compound	symmetry	system	functional	remark	result	expt.
cobalt monoselenide	P63/mmc	+0.5% uniaxial strain along [0001]	LDA	doubtful	average Fermi velocity 3.240 10⁵ m/s	-
Sn2GeSiO8	Cmm2	-	GW (G0W0 from PBE)	-	calculated E_gap 2.71 eV	-
ordered ZnS0.5Se0.5	P3m1	at 2 GPa	GW (G0W0 from PBE)	-	calculated E_gap 2.59 eV	-
MoPdSi	F-43m	-	r²SCAN	-	net magnetization 0.66 μB/atom	-
K2BaGeO4	C2	on the lattice of K2PbGeO4	HSE06	-	calculated minimum direct band gap 4.560 eV	-
HfOsSi	P-62m	-2.4% uniaxial strain along [11-20]	r²SCAN	-	avg. transverse strain εT 0.761 %	-
Pt2In3Al	Cmmm	-	AM05	-	volume 20.6 Å3/atom	-
ordered InP0.25As0.75	Pmm2	-	PBEsol	-	Debye temperature from elastic wave velocities 246.5 K	-
ordered WS0.5Se1.5	-	2D form	r²SCAN	-	hole effective mass mh* harmonically averaged over directions 0.445 mₑ	-
Ga2B2N3P	Pmm2	-	LDA	-	hole effective mass mh* harmonically averaged over directions 0.958 mₑ	-
ordered VW0.5Mo0.5S4	P-6m2	-3% biaxial strain in the (0001) plane	LDA	-	net magnetization 0.00 μB/atom	-
CuBr2	-	sheet	MS2	-	electronic density of states near the Fermi level (within about 0.2 eV) 1.066 states/eV per atom; spin polarization P close to the Fermi level -99.97 %; largest atomic spin magnetic moment 0.519 μB	-
Mn2IrCoGe2	P-6m2	-	optB88-vdW	-	electronic density of states near the Fermi level (within about 0.2 eV) 0.706 states/eV per atom; spin polarization P close to the Fermi level -4.58 %; largest atomic spin magnetic moment 2.693 μB	-
CuGaSiO4	Cc	-	r2SCAN+D4	-	volume 11.1 Å3/atom	-
hafnium mononitride	P63/mmc	-	PBEsol	-	volume 11.4 Å3/atom	HfN (Fm-3m): volume = 11.53 Å³/atom (diffraction)
ordered SnS1.5Se0.5	P3m1	at 1 GPa	PBE	-	calculated E_gap 0.59 eV	-
Sr2HfZrO6	Amm2	-	PBEsol	-	volume 14.0 Å3/atom	-
ScInAl2N4	P3m1	at 3 GPa	PBEsol	-	lowest zone-centre optic mode frequency (negative when imaginary) 72.30 cm-1; ε∞ (isotropic average) 5.923; directionally averaged long-wavelength refractive index 2.434	-
ordered AlSe0.5S0.5	P-6m2	-	LDA	-	volume 22.6 Å3/atom	-
lanthanum lutetium oxide	C2/m	-1.5% uniaxial strain along [010]	PBE	-	CBM effective mass 1.29 mₑ	-
Tl4HfSnF12	P-3m1	-	r2SCAN+rVV10	-	volume 16.4 Å3/atom	-
Ba3ZrSn2O9	P-3m1	-	r²SCAN	-	enthalpy of formation -2.86 eV/atom	-
BiFe2AlO6	R3	-2.4% biaxial strain in the (0001) plane	PBE	-	hole effective mass mh* harmonically averaged over directions 1.849 mₑ; largest atomic spin magnetic moment 3.475 μB; energy difference ΔE with respect to the unstrained lattice 12.76 meV/atom; average of the two in-plane principal stresses (tension taken as positive) -7.266 GPa	-
SiGe3	R3m	-	revPBE	doubtful: it includes the strain energy of another functional's geometry	enthalpy of formation 0.03 eV/atom	-